First-principles data

ScInN₂ in R3̄m, no. 166, 5 GPa | r²SCAN | lowest zone-centre optic mode frequency (negative when imaginary): 148.2 1/cm | Tr(κ_L)/3 at room temperature: 18.29 W/m·K | κ_L perpendicular to c at room temperature: 19.05 W/m·K | c-axis κ_lat at room temperature: 16.76 W/m·K | directionally averaged lattice thermal conductivity at room temperature without isotope scattering: 18.31 W/m·K
TeSeO₆ in Pnn2, no. 34 | AK13 | hole conductivity effective mass (directional harmonic mean): 2.822 mₑ
ZrRuAl in Cmcm, no. 63 | vdW-DF2 | theoretical band gap: 0.00 eV
HfRhNiZn in I4̄m2, no. 119 | PBEsol | enthalpy of formation: -0.60 eV per atom
AgLiHgSiSe₄ in I4̄, no. 82 | HSE06 | enthalpy of formation: -0.60 eV per atom
TiCu₃ in P4/mmm, no. 123 | PBEsol+SOC (remark: doubtful) | net magnetic moment μ: 0.21 Bohr magnetons per atom
LaCuHfS4 in Imma | PBEsol (remark: without LO-TO splitting) | highest Γ-point phonon frequency: 342 1/cm
pyrite-type GeN₂, (001) plane strained biaxially by +1.5% | RS-DDH | theoretical min. direct gap: 3.989 eV
HfS₂ in R3̄m, no. 166, under uniaxial strain of +1% in the [0001] direction, other dimensions fixed | evGW0@PBEsol (remark: doubtful: the step to a band edge, which was taken from another method's bands, may not hold here) | theoretical band gap: 2.06 eV [measured: unstrained HfS2 (P-3m1): band gap 1.9 eV]
In₂S₂Se in Imm2, no. 44 | r²SCAN | D_calc: 4.452 g cm⁻³ | mean nearest-neighbour distance: 2.516 Å | a-axis lattice constant: 3.981 Å | b: 12.35 Å | c lattice constant: 5.653 Å | ⟨d⟩ from the In site to its 4 NNs: 2.519 Å
InGa2AlO6 in R-3, at 2.5 GPa | r²SCAN | a-axis lattice constant: 5.145 Å | c lattice constant: 13.55 Å | D_calc: 6.050 g cm⁻³ | mean nearest-neighbour distance: 1.920 Å | shortest bond length from O to its first coordination sphere: 1.891 Å | first-shell O bond distance (max.): 2.175 Å
Mo₂SiP in P4mm, no. 99 | r²SCAN | ab-plane electron-phonon resistivity at room temperature: 17.15 uOhm cm | c-axis electron-phonon resistivity at room temperature: 16.16 uOhm cm | λ: 0.358 | electron mean free path at room temperature: 8.609 nm
Pt₃Pd₃Ag₃In₂Ga in Cmm2, no. 35 | PBEsol | enthalpy of formation: -0.31 eV per atom
Cd₂CuInSe₄ in Cm, no. 8 | MACE-MPA-0 (machine-learned potential) | largest normal-mode wavenumber at the simulation cell's Brillouin-zone center: 186.8 1/cm
LiCaCoH₆ in F4̄3m, no. 216, (110) plane strained biaxially by -1% | r²SCAN | strain energy E_s: 0.523 meV atom⁻¹ | average in-plane stress (tensile positive): -0.998 GPa
Ba₂SrPbSe₄ in P2/m, no. 10, (001) plane strained biaxially by +0.75% | PET-OMat-S (machine-learned potential) | strain energy E_s: 0.714 meV atom⁻¹ | average in-plane stress (tensile positive): 0.446 GPa
LaYTl₂S₄ in P2/m, no. 10, (001) plane strained biaxially by +0.8% | HSE06 | theoretical band gap: 2.28 eV
Hf2GaBi3 in P-4m2, -4.5% biaxial strain in the (001) plane | r²SCAN | theoretical band gap: 0.00 eV
tetragonal Pt₂Si, (100) plane strained biaxially by +2.4% | AM05 | volume per atom: 15.5 Å3/atom [measured: unstrained Pt2Si (I4/mmm): volume 15.49 Å³/atom (diffraction)]
Al₂GaN₃ in R3, no. 146 | rev-vdW-DF2 (remark: doubtful: it includes the strain energy of another functional's geometry) | enthalpy of formation: -1.26 eV per atom
SnGeSi8 in Cm | GFN1-xTB (tight binding) | longitudinal sound velocity v_l (polycrystalline): 6.738 km/s | transverse elastic wave velocity in the polycrystal: 3.669 km/s | elastic-constant Debye temperature T_D: 428.7 K
coesite (SiO2) in C2/c, +0.5% biaxial strain in the (010) plane | r²SCAN | volume per atom: 11.5 Å3/atom [measured: unstrained SiO2 (C2/c): volume 11.45 Å³/atom (diffraction)]
InGa₅PSb₅ in P3m1, no. 156 | PET-MAD-S 1.6 (machine-learned potential) | volume per atom: 28.4 Å3/atom
Ba₂VO₄ in I4/mmm, no. 139 | PBEsol | theoretical band gap: 0.00 eV